First-principles data

Si$_{2}$CGe (Cm), -2.4% uniaxial strain along [100] / DFT (LDA) / D(E) averaged from about 0.4 eV below to about 0.4 eV above E$_{F}$ 0.128 states/eV per atom / energy relative to the unstrained structure 5.963 meV per atom / longitudinal stress in uniaxial tension (+) or compression (−) -5.440 GPa
ordered Hf$_{0.25}$Zr$_{0.75}$Si (Pmmn) / PET-OMAD-S (machine-learned potential) / lowest zone-center optical phonon frequency (negative if imaginary) -119.4 1/cm
Mn$_{3}$SnAs (R-3m) / DFT-PBE (remark: not the ground state) / calculated E$_{g}$ 0.00 eV
K$_{2}$PtBr$_{4}$ (P4/mmm), +1.6% biaxial strain in the (001) plane / DFT-PBE / calculated E$_{g}$ 1.43 eV
t-LaNbO$_{4}$, at 9 GPa / r²SCANh / calculated minimum direct energy gap 5.619 eV; vs lab value: LaNbO4 (monoclinic fergusonite, C2/c) at ambient pressure: band gap 4.35 eV (powder, UV-vis diffuse reflectance)
ordered GeS$_{0.5}$Se$_{0.5}$, 2D sheet, +1% uniaxial strain along a shortest lattice vector / DFT (LDA) (remark: without LO-TO splitting) / top zone-centre optical mode 309 1/cm
Cs<sub>2</sub>F<sub>6</sub>InRb (Fm-3m, cubic), uniaxial strain ∥ [111]: -3% / r²SCANh / calculated minimum direct energy gap 7.655 eV
ThIrAl (P-62m) / LAK / D(E) averaged from about 0.2 eV below to about 0.2 eV above E$_{F}$ 0.525 states/eV per atom